HfSSe (space group P-3m1) | PBE+D3(BJ) | calculated lowest direct band-gap energy E_dir: 0.958 eV
ScH2F (space group P4/mmm) | PET-MAD-S 1.6 (machine-learned potential) | V/N: 15.3 A^3/atom
MgCd2HgS4 (space group P1), P1 order with 56% unlike pairs | MACE-MPA-0 (machine-learned potential) | V/N: 25.7 A^3/atom
SrAlSn (space group P-6m2) | DFT (r2SCAN) (remark: without LO-TO splitting) | highest phonon wavenumber at q = 0 (without LO–TO splitting): 325 cm⁻¹
ordered AlAs0.5Sb0.5 (space group R3m) | DFT (LDA) | hole eff. mass (directional harmonic avg.): 0.206 m₀ | G_H: 36.47 GPa | E_VRH: 91.79 GPa | stiffness matrix element C11: 117.4 GPa | stiffness matrix element C12: 38.33 GPa
ordered MoS0.5Se1.5, freestanding sheet, in-plane strain: +1.5%, biaxial | GFN1-xTB (tight binding) | average electron effective mass: 0.57 m₀
wurtzite InN (space group P63mc), +1% (0001) biaxial strain | SevenNet-l3i5 (machine-learned potential) | V/N: 16.3 A^3/atom; vs observed: unstrained InN (P63mc): volume = 15.39 Å³/atom (diffraction)
In2Sc5N7 (space group I-4m2) | DFT (PBEsol) | hole eff. mass (directional harmonic avg.): 1.170 m₀
ZrSiC2 (space group P3m1) | revTPSS | average electron effective mass: 0.53 m₀
Ca2PbHf3O9 (space group P4/mmm) | DFT (PBE) | average electron effective mass: 0.76 m₀
BaYAs (space group I4/mmm), +2% (110) biaxial strain | DFT (PBE) | calculated band gap E_g: 0.00 eV
ZnNi3O4 (space group R-3m), -2% biaxial strain in the (0001) plane | mBJ | maximum site-projected spin moment: 1.718 μ_B
Ba4HfZrNb2O12 (space group P4/mmm) | SevenNet-0 (machine-learned potential) | wavenumber of the lowest-lying optical phonon at the Brillouin zone centre (negative if imaginary): 68.61 cm⁻¹
wurtzite ZnS (space group P63mc), started as wurtzite | DFT (PBEsol) | V/N: 19.1 A^3/atom; vs observed: volume = 19.81 Å³/atom (diffraction)
IrAl5 (space group R-3c), +0.8% (0001) biaxial strain | RPBE | DOS near E_F (about ±0.4 eV): 0.441 states/eV per atom | E_strain: 1.380 meV per atom | ⟨σ_∥⟩ (tension positive): 1.778 GPa
Fe2CoPt2 (space group I4mm) | DFT (PBEsol) (remark: doubtful) | DOS near E_F (about ±0.2 eV): 0.790 states/eV per atom | spin polarization near E_F: -27.87 %